Calculated properties

Within DFT (r2SCAN), AgHf2N3 (silver hafnium nitride) (P-3m1, no. 164) is found to have a V/N of 12.7 Å³/atom. Nb1 S1 Se3 V1 (P3m1, no. 156) was studied in rev-vdW-DF2, where its V/N equals 19.9 Å³/atom. Within r2SCAN+D3(BJ), CdI2-type zirconium ditelluride is found to have a length of lattice vector a of 3.983 Å, a unit-cell edge length c of 6.706 Å, a crystal density of 6.243 g cm⁻³, a mean NN distance of 2.902 Å, a shortest Te–neighbor distance in the first coordination shell of 2.902 Å and a maximum distance from Te to its first-shell neighbors of 2.902 Å. As measured, it has a = 3.956, c = 6.657 Å and a density of 6.38 g/cm³. Within vdW-DF-cx, NaNbTe2 (P-6m2) is found to have a G_VRH of 27.70 GPa, a VRH-averaged elastic modulus E of 70.41 GPa, a single-crystal elastic constant C11 of 99.97 GPa, a single-crystal elastic constant C12 of 28.88 GPa and a single-crystal elastic constant C13 of 28.66 GPa. Pb4S2SeTe (R3m) was studied in hybrid DFT (HSE06), where its computed bandgap equals 0.92 eV. HfTa2Co3Zn6 (Cmm2) was studied in DFT-PBEsol, where its K0 equals 148 GPa. Within r2SCAN+rVV10, S1 Te1 W1 (P2/m, no. 10) (at the lattice parameters of TiSTe) is found to have an electronic density of states near the Fermi level (within about 0.2 eV) of 0.441 states/eV per atom, a G_VRH of 24.96 GPa, a VRH-averaged elastic modulus E of 58.07 GPa and a ν_VRH of 0.163. Within EAM (force field), the Ta-Pd compound TaPd7 (Fm-3m, no. 225) is found to have a K0 of 169 GPa. Within DFT-PBEsol, the Hf-Ni-Au compound HfNi4Au (F-43m, no. 216) is found to have a V/N of 12.7 Å³/atom. BaCd3O4 (barium cadmium oxide) (Cmmm, no. 65) (at the lattice parameters of BaSr3O4) was studied in hybrid DFT (HSE06) (remark: doubtful), where its computed bandgap equals 0.48 eV. NbCo4B2 (niobium cobalt boride) (Cmmm, no. 65) (ferromagnetically ordered) was studied in DFT (r2SCAN) (remark: doubtful: it includes the strain energy of another functional's geometry), where its ΔEf equals -0.26 eV per atom. Within PET-OMat-S+D3(BJ) (machine-learned potential), YAgTe2 (yttrium silver telluride) (P-3m1, no. 164) is found to have a single-crystal elastic constant C44 of 20.88 GPa, a ν_VRH of 0.334, a vL (polycrystal) of 3.494 km/s, a polycrystalline transverse sound velocity of 1.746 km/s and a ΘD (elastic) of 193.2 K. Within MACE-MPA-0 (machine-learned potential), Sc6ZrTiO2 (scandium zirconium titanium oxide) (Cm, no. 8) is found to have a G_VRH of 49.35 GPa, a VRH-averaged elastic modulus E of 125.6 GPa, a ν_VRH of 0.272, a vL (polycrystal) of 6.327 km/s, a polycrystalline transverse sound velocity of 3.539 km/s and a ΘD (elastic) of 442.8 K. Within HSE06+D3, chlorine (Cl) (Cmce, no. 64) (uniaxial strain ε = +1.5% along [100]) (remark: doubtful: the cell may not be fully relaxed) is found to have a computed min. direct gap of 4.375 eV and a hole effective mass mh* harmonically averaged over directions of 6.822 m0. Ge3 O1 Ti5 (P6_3/mcm, no. 193) was studied in N12, where its ΔEf equals -1.31 eV per atom. Within DFT (LDA), the Fe-Ni compound FeNi (R-3m, no. 166) is found to have a net magnetic moment μ of 1.54 μB per atom. Measurements on FeNi (alloy, Fm-3m) find a saturation moment per atom of 1.64 μB (magnetic induction).